Computed values

Crystal; Space group; Case; Theory; Heat of formation [eV atom⁻¹]; experimental value
Cu(BF4)F2; C2/m; -; r²SCAN; -2.31; -
BeB2; Cmcm; -; PBE; -0.10; BeB2 (phase not stated): formation enthalpy -15.5 kcal/mol (298 K)
DyO(OH); P21/m; -; r²SCAN; -2.89; -
CsEuGeS4; P2_1; -; r2SCAN+rVV10; -1.35; -
LaO2H; I4/mcm; -; r2SCAN+rVV10; -2.60; -
LiPt2Zn; I4/mmm; -; r2SCAN+rVV10; -0.60; -
Cu2Mg2Se2S; P-3m1; spin polarisation off; HSEsol; -0.95; -
CdSO4; Cmcm; -; r2SCANh; -1.55; CdSO4 (Pmn21): formation enthalpy -1.612 eV/atom (powder, standard thermochemical table)
GdLu2Co6; P-1; -; r²SCAN; -0.16; -
LiEuSb; Pnma; -; r2SCAN+rVV10; -1.12; -
Cs2PdPt2Se4; Fmmm; -; r2SCAN+rVV10; -0.83; -
YTaN3; Pbam; -; r²SCAN; -1.39; -
Ti2BeP; Pmn2_1; -; r²SCAN; -0.93; -
LiBe4AlN4; C2/c; -; r²SCAN; -1.21; -
NaF; Pm-3m; -; r2SCAN+D3; -2.87; NaF (Fm-3m): formation enthalpy -575.4 kJ/mol (298 K)
TlCl2; I-42m; -; r2SCAN+rVV10; -1.01; -
BaPdSi; P2_13; -; PBE; -0.74; -
CeNiGe; Pnma; -; r²SCAN; -0.75; -
NaHoO2; R3m; -; r²SCAN; -3.01; -
Zr5ZnGe3; P6_3/mcm; -; r²SCAN; -0.76; -
MgNiSn; F-43m; -; r²SCAN; -0.25; -
Tc2FeBe3; P63/mmc; no spin; r²SCAN; -0.23; -
TlPbBiF6; P3; -; r²SCAN; -2.44; -
CrB-type NbB; Cmcm; -; BEEF-vdW; -0.81; -
Cs2AgGaBr6; P2_1/m; -; r2SCAN+rVV10; -1.29; -
Na2CdGeO4; Pc; -; r²SCAN; -1.77; -
Ba2ZrTiO6; Fm-3m; -; HSE06; -3.32; -
Sc2SbS3Br3; P2_1/m; -; r2SCAN+D4; -1.54; -
BaCuO2; Pnma; -; PBEsol; -1.66; -
OH2I2Cl; C2; -; r2SCAN+D4; -0.57; -
Cs9GdTe8; I-4; -; PBE; -0.99; -
LiScTiO4; Imma; -; r²SCAN; -3.29; -